We ran PBEsol on orthorhombic BeVMn (No. 40) and found that its density of states N(E) averaged over approximately E_F ± 0.4 eV is 0.849 states/eV per atom.
We ran vdW-DF-cx on CoNiSi4 (R-3m) and found that its density of states N(E) averaged over approximately E_F ± 0.4 eV is 0.217 states/eV per atom.
When Ta3VS10 (P4mm) (at 2 GPa) is calculated with vdW-DF-cx, the density of states N(E) averaged over approximately E_F ± 0.4 eV is 0.497 states/eV per atom and the spin polarisation of the electronic states near the Fermi level is 9.03 %.
In experiments on NiCr2O4 (Fddd), the ordered moment is 1.83 μB (for Ni, 2 K, neutron powder diffraction). We ran PBEsol on NiCr2O4 (Fd-3m) and found that its density of states N(E) averaged over approximately E_F ± 0.4 eV is 0.510 states/eV per atom, its spin polarisation of the electronic states near the Fermi level is 96.94 % and its maximum site-projected spin moment is 2.635 μ_B.